First-principles data

| Formula | Symmetry | System | Functional | Calculated E<sub>g</sub> [eV] | experiment |
|---|---|---|---|---|---|
| 4H-germanium | - | +1% biaxial strain in the (0001) plane | PW91 | 0.00 | - |
| cubic KSF | Fm-3m, cubic | +3% uniaxial strain along [111] | HSEsol | 9.66 | unstrained K2SiF6 (Fm-3m): optical gap 9.6 eV (powder, 7.3 K, exciton peak in synchrotron VUV luminescence excitation spectrum) |